Simulation summary

We ran LDA+U+SOC on cubic TiZrBa2O6 in Fm-3m, cubic (under biaxial strain of +0.8% in the (110) plane) and found that its average volume per atom is 13.3 A^3/atom.
When monoclinic InAl5Sb4As2 in Cm, monoclinic is calculated with LDA, the directional harmonic mean hole mass ⟨1/mh*⟩⁻¹ is 0.192 m_e.
We ran optB88-vdW on monoclinic Mo4Se5Te3 in Cm, monoclinic and found that its average volume per atom is 23.9 A^3/atom.
In experiments on CdSe (P63mc), the zone-centre TO phonon is 173.8 cm⁻¹ (single crystal, A1 or E1 not distinguished, Raman scattering). When CdSe in Fm-3m is calculated with r2SCAN+rVV10 (remark: without LO-TO splitting), the highest optical phonon frequency at Γ is 99 cm-1.
When monoclinic YLiO2 in P21/c, monoclinic (uniaxial strain ε = -3.6% along [010]) is calculated with PBEsol, the conduction-band effective mass is 0.49 m_e.
When trigonal Al2BAs3 in P3m1, trigonal is calculated with PBE, the bulk modulus B0 is 76 GPa.
We ran PBEsol on a two-dimensional structure of GeSe and found that its valence band maximum below the vacuum level is 4.27 eV.
When Sr2Pd2In in C2/c (+1.6% uniaxial strain along [001]) is calculated with PBE, the density of states N(E) averaged over approximately EF ± 0.2 eV is 0.444 states/eV per atom, the strain energy is 1.074 meV per atom and the uniaxial stress (tension positive) is 0.821 GPa.
When SnGe3Te4 in Pm (-1% biaxial strain in the (001) plane) is calculated with rev-vdW-DF2, the a-axis length is 4.530 Å, the cell length b is 4.223 Å, the c-axis lattice parameter is 11.94 Å, the density is 6.159 g/cc, the average distance from each atom to its closest neighbor is 2.815 Å and the minimum distance from Sn to its nearest neighbors is 2.993 Å.
In the lab, FeSrO2 (P4/mmm) shows a = 3.991, c = 3.475 Å (diffraction). We ran PBEsol on tetragonal FeSrO2 in P4/mmm, tetragonal and found that its density is 5.654 g/cc, its average distance from each atom to its closest neighbor is 2.092 Å, its a-axis length is 3.849 Å, its c-axis lattice parameter is 3.479 Å and its average distance from the Sr site to its 8 nearest neighbors is 2.594 Å.
We ran PBE on orthorhombic MnLuC2 in Pnma, orthorhombic and found that its magnetic moment per atom is 0.00 μ_B/atom.
When TaBaSe2 in P-6m2 is calculated with LDA, the calculated bandgap is 0.00 eV.
When orthorhombic MnSrCO2 in Pmmm, orthorhombic (uniaxial strain ε = +1% along [100]) is calculated with PBEsol, the density of states N(E) averaged over approximately EF ± 0.4 eV is 0.393 states/eV per atom, the maximum local spin moment is 1.918 μ_B, the strain energy is 1.011 meV per atom and the uniaxial stress (tension positive) is 2.949 GPa.
When trigonal Al2InScO6 in P-3m1, trigonal is calculated with r2SCAN, the E_f is -3.06 eV/atom.
We ran PET-MAD-S 1.6 (machine-learned potential) on Pb2TiSnO6 in Fm-3m (-1% uniaxial strain along [110]) and found that its strain energy is 0.571 meV per atom and its uniaxial stress (tension positive) is -1.719 GPa.
When a two-dimensional structure of TaVAs2Br2 (biaxial in-plane strain ε = +1%) is calculated with LDA, the density of states N(E) averaged over approximately EF ± 0.2 eV is 1.082 states/eV per atom and the maximum local spin moment is 0.000 μ_B.
When cubic Hf2BiKO6 in Fm-3m, cubic is calculated with r2SCAN (remark: doubtful: it includes the strain energy of another functional's geometry), the energy relative to the Amm2 phase is 165.2 meV per atom.
When orthorhombic IrMnGe in Pnma, orthorhombic is calculated with PBE, the maximum local spin moment is 3.550 μ_B.
When trigonal CrTi2N3 in P-3m1, trigonal (+4.5% [1-100]/[0001] shear strain) is calculated with PBEsol, the magnetic moment per atom is 0.33 μ_B/atom.
When tetragonal Fe2Ba2OS2F2 in I4/mmm, tetragonal (uniaxial ε_[001] = -3.6%, ε⊥ = 0) is calculated with PBEsol, the magnetic moment per atom is 0.82 μ_B/atom.
We ran r2SCAN+D3(BJ)-ATM on a two-dimensional structure of SnSeS and found that its valence band maximum below the vacuum level is 6.49 eV.
Measurements on unstrained Te (P3121) find a band gap of 0.33 eV. We ran HSE06 on Te-I (under biaxial strain of +1% in the (0001) plane) and found that its calculated lowest direct bandgap is 0.717 eV.
When Sr3Hf2PbO9 in P-3m1 is calculated with PBE0@PBE, the calculated bandgap is 5.62 eV.
When rhombohedral Mg4CdS4Te in R3m, rhombohedral (under biaxial strain of -1% in the (0001) plane) is calculated with PBE, the strain energy is 1.546 meV per atom and the ⟨σ∥⟩ (tension positive) is -0.918 GPa.
We ran PBEsol on rhombohedral Ge2ZrSnO6 in R3m, rhombohedral and found that its calculated lowest direct bandgap is 2.649 eV.
We ran HSE06 on tetragonal CuNaSe in P4/nmm, tetragonal (uniaxial strain ε = -1.2% along [110]) and found that its calculated bandgap is 1.26 eV.
When CuCl (P63mc) is measured, the volume is 21.25 Å³/atom (diffraction). When wurtzite CuCl in P63mc, hexagonal is calculated with GFN1-xTB (tight binding), the average volume per atom is 20.9 A^3/atom.
We ran SCAN on tetragonal Ni2Pd in I4/mmm, tetragonal (spin-polarized, FM) and found that its density of states N(E) averaged over approximately EF ± 0.4 eV is 1.011 states/eV per atom, its near-EF spin polarization is -69.26 % and its maximum local spin moment is 0.954 μ_B.
When monoclinic Ge2SSe3 in C2, monoclinic (uniaxial strain ε = -0.8% along [001]) is calculated with r2SCAN, the softest optical mode frequency at q = 0 (negative if unstable) is 57.44 cm-1, the average ε∞ is 6.265 and the orientationally averaged refractive index in the long-wavelength limit is 2.503.
We ran optB88-vdW on cubic BiHfSrLiO6 in F-43m, cubic (remark: doubtful) and found that its directional harmonic mean hole mass ⟨1/mh*⟩⁻¹ is 1.458 m_e.
We ran r2SCAN on orthorhombic CaSrAsI in Pmm2, orthorhombic and found that its softest optical mode frequency at q = 0 (negative if unstable) is 37.07 cm-1.
When SiC (3C, F-43m) is measured, the smallest direct gap is 6.0 eV (298 K). When 2H-SiC is calculated with GW (G0W0@PBEsol), the calculated lowest direct bandgap is 4.952 eV.